Simulation summary

## Pb2S3 (P21/c), at 0.5 GPa
HSE06 hybrid DFT results
calculated direct gap Eg,dir: 0.667 eV

## SBr3 (Cm)
GLLB-SC results
calculated direct gap Eg,dir: 2.729 eV

## ferruccite (NaBF4) (Cmcm), +2.4% axial strain along [001] at fixed cross-section
HSE06@PBE results
calculated direct gap Eg,dir: 10.47 eV

## Sr2Ca2Sb2S (I4/mmm), at the lattice parameters of Sr2Ca2Sb2Se
HSE06 hybrid DFT results
calculated direct gap Eg,dir: 1.626 eV

## brannerite-type ZnV2O6 (C2/m), +2% uniaxial strain along [001], other dimensions held
HSE12 results
calculated direct gap Eg,dir: 4.179 eV
measured: unstrained ZnV2O6 (C2/m): smallest direct gap 2.6 eV (powder, diffuse reflectance)

## NaGaGeSe4 (I-4), at the lattice parameters of AgGaGeSe4
r2SCAN meta-GGA results
calculated direct gap Eg,dir: 2.381 eV

## ScCN2F (Cmcm)
M05-2X results
calculated direct gap Eg,dir: 6.049 eV

## CdGa4O7 (C2/c)
B3PW91 results
calculated direct gap Eg,dir: 4.014 eV

## PbSnO3 (P4/mbm)
vdW-DF3-opt2 results
calculated direct gap Eg,dir: 2.463 eV
measured: PbSnO3 (Fd-3m): band gap 2.8 eV (powder, UV-vis diffuse reflectance)

## Sb2O3 (P63mc), at 4 GPa
SOGGA11-X results
calculated direct gap Eg,dir: 3.166 eV
measured: Sb2O3 (orthorhombic, Pccn) at ambient pressure: optical gap 3.3 eV

## TeSe3O (P1), +3% axial strain in the [010] direction
HSE06 hybrid DFT results
calculated direct gap Eg,dir: 1.980 eV

## Cd6S5Te (R3), +1% axial strain in the [1-100] direction
r2SCANh results
calculated direct gap Eg,dir: 1.911 eV